Calculated properties

Task: estimate the WC result for the (10-10) surface of Ba2SrAu6 [P6/mmm] (7.1 Å film).
Answer: calculated bandgap energy 0.00 eV

Q: What does GGA-PBEsol give for a film with its surfaces parallel to the (100) planes of AlB2P2As (about 9 Å thick (on the ordered crystal's own axes))?
A: The calculated bandgap energy is 0.00 eV.

Q: What does LDA give for a 2D slab of BiInTe3 [P21/m, No. 11] (2 layers)?
A: The calculated bandgap energy is 0.31 eV.

Task: estimate the r²SCAN result for ordered Mg0.25Zn0.75Te [P3m1, No. 156].
Answer: calculated bandgap energy 1.84 eV
Experiment gives Mg0.25Zn0.75Te (alloy, F-43m) a band gap of 2.4 eV (UV-vis-NIR transmittance).

Q: What does HISS give for the BaTiS4 (001) surface [C2/c, No. 15] (8.3 Å film)?
A: The calculated bandgap energy is 2.74 eV.

Q: What does DD-r2SCANH give for PbCd3Se2S2 [Cm, No. 8]?
A: The calculated bandgap energy is 2.48 eV.

Q: What does HISS give for the (11-20) surface of Ti2CSb [R-3m] (4.8 Å film)?
A: The calculated bandgap energy is 0.00 eV.

Q: What does DD-r2SCANH give for Mg2Cd3S2Te3 [I-4m2, No. 119]?
A: The calculated bandgap energy is 2.44 eV.

Task: estimate the sX-LDA result for the (010) surface of Mg2Cd2S3Se [Cm] (6.2 Å film).
Answer: calculated bandgap energy 2.92 eV

Task: estimate the TASK result for the CsRbTe3 (110) surface [Cmc21, No. 36] (20.5 Å film).
Answer: calculated bandgap energy 1.38 eV

Task: estimate the HISS result for the Ga2NP (110) surface [Pmc21, No. 26] (15.2 Å film).
Answer: calculated bandgap energy 2.27 eV

Task: estimate the HSE06 result for the BaMgPdAl (11-20) surface [R3m, No. 160] (4.5 Å film).
Answer: calculated bandgap energy 0.00 eV

Task: estimate the HSE06 result for CaZnAl [Imm2, No. 44].
Answer: calculated bandgap energy 0.00 eV

Task: estimate the GW (G₀W₀@r2SCAN) result for ordered Cs0.25Rb0.75Se3 [P1, No. 1].
Answer: calculated bandgap energy 2.45 eV

Q: What does HSEsol give for RbHgBiBr6 [P312, No. 149]?
A: The calculated bandgap energy is 3.36 eV.

Task: estimate the r²SCAN result for the ordered Ba0.5Ca0.5S (11-20) surface [P63/mmc, No. 194] (4.2 Å film).
Answer: calculated bandgap energy 2.87 eV

Task: estimate the r²SCAN result for the Ta2MoN3 (11-20) surface [P-6m2, No. 187] (4.4 Å film).
Answer: calculated bandgap energy 0.00 eV

Task: estimate the MGGAC result for the Na6CdGe2 (010) surface [C2/m, No. 12] (10.4 Å film).
Answer: calculated bandgap energy 0.16 eV

Q: What does HSEsol give for the Sr2PtIn6 (10-10) surface [P-3m1, No. 164] (22.8 Å film)?
A: The calculated bandgap energy is 0.00 eV.

Task: estimate the HSEsol result for the GaSiO3 (10-11) surface [P-31m, No. 162] (10.1 Å film).
Answer: calculated bandgap energy 4.71 eV

Task: estimate the HSE06 result for the (10-10) surface of IrCo [P-3m1] (4.6 Å film).
Answer: calculated bandgap energy 0.00 eV

Task: estimate the MVS result for the LiSrBi (100) surface [Pnma, No. 62] (8.1 Å film) (remark: doubtful: the cells may differ in a second way, such as a distortion that only some of them made, so their differences needn't come from the stated change).
Answer: calculated bandgap energy 1.25 eV

Task: estimate the HSE06 result for Zr4Rh4In3Ga [Imm2, No. 44].
Answer: calculated bandgap energy 0.00 eV

Q: What does r2SCAN+SOC give for TaSnS2Se2 [P-1]?
A: The calculated bandgap energy is 0.00 eV.

Q: What does r2SCAN+rVV10 give for LaScPd10Ge4 [C2/m, No. 12]?
A: The calculated bandgap energy is 0.00 eV.

Task: estimate the SOGGA result for SrNiIn [Pnma].
Answer: calculated bandgap energy 0.00 eV

Task: estimate the LDA result for Ag3Al5 [Cm].
Answer: calculated bandgap energy 0.00 eV

Q: What does HSE06 give for the MgZrIrAl (110) surface [F-43m, No. 216] (4.5 Å film)?
A: The calculated bandgap energy is 0.27 eV.

Q: What does HSE06+D3(BJ) give for a 2D slab of AgS2 [Fmmm, No. 69] (2 layers)?
A: The calculated bandgap energy is 0.26 eV.

Q: What does HISS+SOC give for the Ba2HgPSb (100) surface [P21/m, No. 11] (7.6 Å film)?
A: The calculated bandgap energy is 1.04 eV.

Task: estimate the HSE06 result for GaAl3N2P2 [Cm, No. 8].
Answer: calculated bandgap energy 0.21 eV

Task: estimate the HSE06 result for the (11-20) surface of Li6AsSb [P-6m2] (11.2 Å film).
Answer: calculated bandgap energy 1.33 eV